{"compound": "LiBeP", "space_group": "P4/nmm", "system": "+0.5% biaxial strain in the (001) plane", "method": "DFT-LDA", "volume [Å³ per atom]": 12.5, "experimental value": "unstrained LiBeP (P4/nmm): volume = 13.15 Å³/atom (diffraction)"}
{"compound": "intermetallic AuAg", "space_group": "P-6m2, hexagonal", "method": "PET-OMat-S (machine-learned potential)", "volume [Å³ per atom]": 17.9}
{"compound": "AlB3As4", "space_group": "Pmm2, orthorhombic", "system": "at 1 gigapascals", "method": "GFN1-xTB (tight binding)", "volume [Å³ per atom]": 17.1}
{"compound": "In2Ga2P3As", "space_group": "Pmm2, orthorhombic", "system": "-1% axial strain in the [100] direction", "method": "DFT-LDA", "volume [Å³ per atom]": 22.7}
{"compound": "titanium chromium aluminum nitride Ti4CrAlN2", "space_group": "P-6m2, hexagonal", "system": "+1% axial strain in the [0001] direction", "method": "GGA-PBEsol", "volume [Å³ per atom]": 12.6}
{"compound": "antiperovskite Fe3GaN", "system": "FM", "method": "GGA-PBE", "volume [Å³ per atom]": 10.9}
{"compound": "Cs2Li2SiO4", "space_group": "P-1, triclinic", "system": "-3.6% equibiaxial strain in (100)", "method": "GGA-PBE", "volume [Å³ per atom]": 15.9}
{"compound": "SnSiC2", "space_group": "P-4m2", "method": "GGA-PBEsol", "volume [Å³ per atom]": 12.9}
{"compound": "ScGeSbTe4", "space_group": "Cmme, orthorhombic", "system": "+0.8% equibiaxial strain in (001)", "method": "MACE-MPA-0 (machine-learned potential)", "volume [Å³ per atom]": 30.9}
{"compound": "simple cubic elemental silicon", "system": "at 10 gigapascals", "method": "GGA-PBEsol", "volume [Å³ per atom]": 14.7, "experimental value": "Si (Fd-3m) at ambient pressure: volume = 20.02 Å³/atom (298 K, diffraction)"}
{"compound": "In2AsSb", "space_group": "P-4m2", "system": "at 4.5 GPa", "method": "r²SCAN", "volume [Å³ per atom]": 29.5}
{"compound": "CsAlBrF2", "space_group": "Imm2, orthorhombic", "method": "GGA-PBE", "volume [Å³ per atom]": 31.3}
{"compound": "Ga7AlAs8", "space_group": "Cm", "system": "-2% biaxial strain in the (100) plane", "method": "GFN1-xTB (tight binding)", "volume [Å³ per atom]": 23.1}
{"compound": "bcc gold", "method": "GGA-PBEsol", "remark": "doubtful", "volume [Å³ per atom]": 17.3, "experimental value": "Au (Fm-3m): volume = 16.88 Å³/atom (293 K, diffraction)"}
{"compound": "HfTiCr2N4", "space_group": "P2/m", "method": "SevenNet-l3i5 (machine-learned potential)", "volume [Å³ per atom]": 9.5}
{"compound": "silver copper oxide AgCu7O4", "space_group": "P2/m, monoclinic", "system": "-0.75% equibiaxial strain in (010)", "method": "PET-OMAD-S (machine-learned potential)", "volume [Å³ per atom]": 13.0}
{"compound": "Eu13Mn4Hg7", "space_group": "R3m", "method": "PBE+U", "volume [Å³ per atom]": 32.9}
{"compound": "rock salt lanthanum monoselenide", "space_group": "Fm-3m, cubic", "method": "GGA-PBEsol", "volume [Å³ per atom]": 27.3, "experimental value": "volume = 27.60 Å³/atom (diffraction)"}
{"compound": "tantalum niobium carbide Ta2NbC3", "space_group": "P-3m1, trigonal", "system": "at 1.5 gigapascals", "method": "GGA-PBE", "volume [Å³ per atom]": 11.2}
{"compound": "scheelite-type calcium selenate", "method": "r²SCAN", "volume [Å³ per atom]": 12.4}
{"compound": "sodium beryllium oxide Na2Be2O3", "space_group": "P2_1/c, monoclinic", "method": "r²SCAN", "volume [Å³ per atom]": 8.9}
{"compound": "TaWCSi", "space_group": "C2/m", "system": "+2.4% biaxial strain in the (001) plane", "method": "MACE-MPA-0 (machine-learned potential)", "volume [Å³ per atom]": 13.3}
{"compound": "Ni3GeSi2", "space_group": "Pm, monoclinic", "system": "-2% axial strain in the [001] direction", "method": "SevenNet-0 (machine-learned potential)", "volume [Å³ per atom]": 12.2}
{"compound": "CaYNH2", "space_group": "P-6m2, hexagonal", "method": "PBE+D3(BJ)", "volume [Å³ per atom]": 20.9}